Calculated properties

[HSE06] BP (boron monophosphide) (P63/mmc), -0.75% biaxial strain in the (0001) plane: CBM effective mass = 0.41 m₀; vs experiment: unstrained BP (zincblende, F-43m): electron mass 0.67 m_e (300 K)
[HSE12s] La4PTe3 (Cmmm): density of states within about 0.2 eV of the Fermi energy = 0.435 states/eV per atom
[PBEsol] Hg2SiTe4 (P1): average volume per atom = 33.1 Å³/atom
[PBEsol] ScTi4Tl5 (P4/mmm): spin polarisation in the vicinity of the Fermi level = 6.58 %, largest single-site spin moment (m_max) = 0.405 μ_B
[PET-OMat-S (machine-learned potential)] Hf3ZrBi2P2 (P3m1): elastic tensor component C44 = 81.94 GPa, Hill-averaged Poisson ratio = 0.296, longitudinal sound speed in the polycrystalline material = 4.126 km/s, transverse elastic wave velocity in the polycrystal = 2.222 km/s, Debye temperature derived from elastic moduli = 264.8 K
[HSE06] Al4N2AsSb (Pmm2), +2% biaxial strain in the (100) plane: density of states within about 0.2 eV of the Fermi energy = 0.134 states/eV per atom
[r²SCAN+D3(BJ)] C26H18Se2 (P-1), at 0.5 GPa: d_max from Se to its first coordination shell = 1.935 angstrom, dilatation ΔV/V = -3.912 %
[SevenNet-l3i5 (machine-learned potential)] Hf2MnCdC (P4/mmm): Voigt–Reuss–Hill shear modulus = 47.95 GPa, E_Hill = 127.7 GPa, elastic tensor component C11 = 250.7 GPa, elastic tensor component C12 = 64.02 GPa, elastic tensor component C13 = 87.04 GPa, elastic tensor component C33 = 170.2 GPa
[PET-MAD-S 1.6 (machine-learned potential)] WNb2Pt (Amm2) (remark: without LO-TO splitting): highest phonon wavenumber at q = 0 (without LO–TO splitting) = 222 cm⁻¹
[r2SCAN] Y3PBi2 (P-3m1): density of states within about 0.2 eV of the Fermi energy = 0.162 states/eV per atom
[PET-OMat-S (machine-learned potential)] fluorite-type iron disilicide: formation energy from the elements = -0.25 eV atom⁻¹; vs experiment: FeSi2 (Cmce): formation enthalpy -81.9 kJ/mol
[LC-ωPBE] C8H20AsLiO4 (C2/c), at 6 GPa: magnetic moment per atom = 0.06 μ_B/atom
[HSE06] MgMnMo2O8 (P2), -0.5% biaxial strain in the (010) plane: unit-cell edge length a = 4.727 angstrom, lattice parameter b = 5.769 angstrom, c lattice constant = 4.886 angstrom, ρ = 4.974 g/cm^3, average nearest-neighbor distance = 1.850 angstrom, minimum distance from O to its nearest neighbors = 1.762 angstrom
[PBEsol] Mg2Zn4Se5Te (Cm), +2% biaxial strain in the (100) plane: average volume per atom = 25.2 Å³/atom
[SevenNet-0 (machine-learned potential)] cubic yttrium(III) oxide (Ia-3): average volume per atom = 15.3 Å³/atom; vs experiment: volume 14.91 Å³/atom (diffraction)
[r²SCAN-L] C6H6IP (P21/m) (remark: doubtful: it includes the strain energy of another functional's geometry): formation energy from the elements = -0.04 eV atom⁻¹
[r2SCAN] YbNbO4 (I41/amd): Debye temperature derived from elastic moduli = 336.0 K
[HSE06] BaSbO3 (Pm-3m), at 2 GPa: density of states within about 0.2 eV of the Fermi energy = 0.115 states/eV per atom
[PBEsol] Ta5W4Mo (P4/mmm): formation energy from the elements = -0.12 eV atom⁻¹
[r2SCAN] YLuSb (P4/nmm), on the lattice of YScSb: compression modulus = 88 GPa
[HSE06] CsMgAlP2 (C2/m), on the lattice of CsCdAlP2: calculated lowest direct band-gap energy E_dir = 2.316 eV
[rev-vdW-DF2] CO (carbon monoxide) (Pnma), at 2 GPa: average volume per atom = 16.0 Å³/atom
[PBEsol] Pd4Si (P4/nmm): average volume per atom = 14.8 Å³/atom
[rev-vdW-DF2] CrFCl2 (Immm): average volume per atom = 18.7 Å³/atom
[PBEsol] Nb5W2 (R-3m): calculated bandgap = 0.00 eV
[PBEsol] IrPt (Pm-3m): average volume per atom = 14.9 Å³/atom
[LDA] TaTiNbW4Cr (R-3m), R-3m order with 0% unlike pairs (remark: doubtful: it includes the strain energy of another functional's geometry): energy relative to the ordered R3m structure = 1.441 meV/atom
[r²SCAN+D3(BJ)] Al2Se5 (C2/m), at 3 GPa: average volume per atom = 22.5 Å³/atom
[HSE06] Pb2STe (Amm2): calculated lowest direct band-gap energy E_dir = 1.076 eV
[r2SCAN] Ir5Ni4 (I4/mmm): calculated bandgap = 0.00 eV
[SCAN] AlB5N3As3 (Amm2): density of states within about 0.4 eV of the Fermi energy = 0.197 states/eV per atom
[HSE06] Hg4SSeTe2 (I-4): calculated bandgap = 0.00 eV